Calculated properties

Q: What does MS-PBEl give for AlPS4 (space group P222) (remark: doubtful: it includes the strain energy of another functional's geometry)?
A: The enthalpy of formation is -0.61 eV per atom.

Q: What does PET-OMat-S (machine-learned potential) give for CaLuS2 (space group R-3m)?
A: The enthalpy of formation is -2.01 eV per atom.

Q: What does BEEF-vdW give for CuIn2 (space group P4/mmm)?
A: The enthalpy of formation is 0.10 eV per atom.

Task: estimate the MACE-MPA-0 (machine-learned potential) result for PtSb2 (space group Fm-3m).
Answer: enthalpy of formation -0.27 eV per atom
In the lab, PtSb2 (Pa-3) shows a formation enthalpy of -161 kJ/mol, or -0.556 eV per atom (at 298 K, by direct synthesis calorimetry).